crystal; space group; system; theory; computed direct band gap [eV]; lab value
beta-GaS; P63/mmc; under uniaxial strain of +1.5% in the [1-100] direction; GW (G0W0@PBE); 2.622; unstrained GaS (P63/mmc): smallest direct gap 2.92 eV (modulated reflectance at room temperature)
ZrSiO4; I41/amd; -; HSE; 6.841; -
InAlO3; R3c; +4.5% biaxial strain in the (11-20) plane; HSE; 3.759; -
pyrochlore-type La2Zr2O7; -; ε = +1% along [111], all other strain components zero; PW91; 3.932; -
Cd8SSe4Te3; P3m1; -; HSE; 0.815; -
ZrTiO4; Cmmm; ε_biax = -2% in the (001) plane; r²SCAN; 2.651; unstrained ZrTiO4 (alloy, Pbcn): band gap 3.65 eV (diffuse reflectance at room temperature)
Ge3Si3N8; R3; -; GGA-PBE; 3.180; -
Pb5STe4; I4/mmm; ε_biax = +1.5% in the (001) plane; HSE; 0.987; -